According to r²SCAN, ordered Sn0.1Ge0.8Si0.1 [I-4m2] (spin-restricted) has a ΔE_f of 0.03 eV atom⁻¹.
According to rev-vdW-DF2, AuCl [I4_1/amd] has a ΔE_f of -0.27 eV atom⁻¹. When it is measured, the formation enthalpy is -35 kJ/mol, or -0.181 eV/atom (298 K).
According to HSE06, double perovskite Ba2ZnUO6 has a calculated electronic band gap of 3.62 eV.
At the GGA-PBE level, Zr6FeIn2 [P-62m] shows a volume of 21.6 Å^3/atom.
At the r2SCAN+U level, CsNiInF6 [Imma] shows a magnetic moment of 0.00 μ_B/atom.
According to r2SCAN+rVV10, rock salt BiSe has a volume of 28.3 Å^3/atom. When BiSe (Fm-3m) is measured, the volume is 26.87 Å³/atom (diffraction).
According to r2SCAN+U, CdFe2O4 [R3m] has a calculated electronic band gap of 1.84 eV. When CdFe2O4 (Fd-3m) is measured, the band gap is 2.3 eV (n-type).
At the PBEsol+DMFT at 600 K, paramagnetic level, MgMnO2 [R-3m] (double counting: following, kelvin: 600) shows a calculated energy gap of the paramagnetic state from dynamical mean-field theory of 3.9 eV, a largest PM-state long-lived site magnetic moment along one axis calculated with DMFT of 4.8 μB and a highest DMFT-calculated instantaneous local moment along the quantization axis of 4.86 μB.
At the r²SCAN level, Cs2Mn3S4 [Ibam] shows a volume of 26.5 Å^3/atom. Measurements on it find a volume of 26.86 Å³/atom (diffraction).
At the r2SCAN+rVV10 level, Ca4La2CTe5 [P-3m1] shows a magnetic moment of 0.00 μ_B/atom.
At the HSE06 level, TlInThF6 [P-6] shows a ΔE_f of -3.17 eV atom⁻¹.
At the r2SCAN+rVV10 level, Rb4BiSbCl12 [R-3m] shows a density ρ of 3.45 g/cm³, an energy relative to competing phases of 12 meV/atom and a cohesive energy of 3.02 eV atom⁻¹.